DFT results

DFT-PBE gives BaSr2Ti3O9 [P-3m1, #164] a volume of 12.5 Å³ per atom.
DFT-r2SCAN gives ThOs2Si2 [I4/mmm, #139] a lattice constant a of 4.225 Å, a lattice constant c of 9.757 Å, a density of 12.75 g/cm³, a mean distance to the nearest neighbour of 2.569 Å, a shortest distance from Th to its first shell of neighbours of 3.227 Å and a longest distance from Th to its first shell of neighbours of 3.588 Å. When it is measured, a = 4.19 Å.
DFT-r2SCAN gives a sheet of GeBi2S4 a calculated band gap of 0.20 eV.
DFT-PBEsol predicts that chalcopyrite LiInTe2 [I-42d, #122] (+4.5% (001) biaxial strain) (remark: without LO-TO splitting) has a highest zone-center phonon of 288 cm⁻¹.
HSE06@PBE predicts that InGaS2 [P-3m1, #164] (in the InGaSe2 lattice) has a calculated band gap of 1.20 eV.
HSE06@PBE predicts that Na4BaS2Br2 [P4/mmm, #123] has a calculated band gap of 3.15 eV.
DFT-PBE gives NbWAl10 [P312, #149] (+1% (0001) biaxial strain) (remark: doubtful) a density of states within about 0.4 eV of the Fermi level of 0.306 states/eV per atom.
DFT-PBE predicts that FeCuIr4Se8 [F-43m, #216] (+0.5% uniaxial deformation along [001]) (remark: not the ground state) has a density of states within about 0.4 eV of the Fermi level of 0.488 states/eV per atom, a spin polarisation near the Fermi level of -15.64 %, a largest spin moment on one atom of 3.004 μB, an energy relative to the unstrained cell of 0.157 meV/atom and a uniaxial stress, positive in tension of 0.495 GPa.
DFT-PBEsol gives Ti2Mo2CN [I-4m2] (at 12 GPa) a density of states within about 0.2 eV of the Fermi level of 0.769 states/eV per atom.
Tersoff (force field) gives alpha-GaN (+0.5% uniaxial deformation along [11-20]) (remark: without LO-TO splitting) a highest zone-center phonon of 786 cm⁻¹. In the lab, unstrained GaN (P63mc) shows a highest zone-centre phonon of 692 cm⁻¹ (300 K, inelastic x-ray scattering).
DFT (LDA) gives CrNb2CN2 [Imm2, #44] (remark: doubtful: it includes the strain energy of another functional's geometry) a formation energy of -0.92 eV per atom.
DFT (LDA) gives HfZr3O8 [P-4m2, #115] a lattice constant a of 3.552 Å, a lattice constant c of 10.22 Å, a density of 7.472 g/cm³ and a mean distance to the nearest neighbour of 2.065 Å.
r²SCAN0 predicts that CaLa2TiO6 [R-3] has a calculated band gap of 5.89 eV.
rev-vdW-DF2 gives GeBi2Te4 [R-3m, #166] a calculated smallest direct gap of 0.501 eV. In the lab, it shows a band gap of 0.2 eV.
revPBE predicts that Sn4Ge3Si5 [Cm] (+1% biaxial strain in the (010) plane) has a calculated band gap of 0.00 eV.
DFT-PBE gives GeHfO3 [I4/m] (at 0.5 GPa) (remark: doubtful) a hole mass (harmonic mean over directions) of 1.566 m_e.
DFT-PBEsol predicts that In3GaO6 [R3, #146] (remark: doubtful) has a hole mass (harmonic mean over directions) of 1.643 m_e.
GW (G0W0 from PBE) predicts that Mg4SiGe [R-3m, #166] (+1.6% (0001) biaxial strain) has a calculated band gap of 0.45 eV.
DFT-PBEsol gives K6MnTe4 [P63mc, #186] (antiferromagnetic order between adjacent (0001) planes) a largest spin moment on one atom of 4.143 μB and an energy relative to the ferromagnetic start of -3.54 meV per Mn atom.
DFT-PBEsol gives PbNdV2O5 [P4/mmm, #123] a magnetic moment of 0.49 μB per atom.
DFT-PBEsol predicts that NaTaO3 [R3c, #161] has a mean electronic relative permittivity of 5.162, a long-wavelength refractive index (mean over directions) of 2.272 and a birefringence (extraordinary less ordinary index) of 0.007.
DFT-PBEsol predicts that Li2SbTaO6 [R3, #146] has a hole mass (harmonic mean over directions) of 3.890 m_e.
PBEsol+D3(BJ) predicts that In2CS [P3m1, #156] (+2% (0001) biaxial strain) has a volume of 20.6 Å³ per atom.
DFT-r2SCAN gives NaFeNb2O6 [P4/mmm, #123] (under 10 GPa) a calculated band gap of 0.00 eV.
DFT-PBEsol gives Hg2TeS [R-3m, #166] (in the Pb2TeS lattice) (remark: doubtful) a mean Fermi velocity of 5.369 10⁵ m/s.
DFT-PBEsol predicts that Ga5P2As3 [Cm, #8] has a formation energy of -0.35 eV per atom.
DFT-PBE predicts that Ti6AgAu [P4/mmm] (P4/mmm order with 67% unlike pairs) has a density of 7.213 g/cm³ and a mean distance to the nearest neighbour of 2.884 Å.
DFT-PBEsol predicts that AuIn [P4/mmm, #123] (initial space group Cmmm) has a volume of 19.9 Å³ per atom.
DFT-PBE predicts that MnFePt6 [P4/mmm, #123] has a volume of 15.0 Å³ per atom.
DFT-PBEsol gives La4FeCuO8 [Cmmm, #65] (+0.8% (010) biaxial strain) (remark: doubtful) a density of states within about 0.4 eV of the Fermi level of 0.100 states/eV per atom and a spin polarisation near the Fermi level of -16.42 %.
GW (G0W0 from PBEsol) gives GaAlAs2 [P3m1, #156] (+1.2% (0001) biaxial strain) a calculated band gap of 1.51 eV.
PET-OMAD-S (machine-learned potential) gives PbCdS2 [P3m1, #156] a formation energy of -0.45 eV per atom.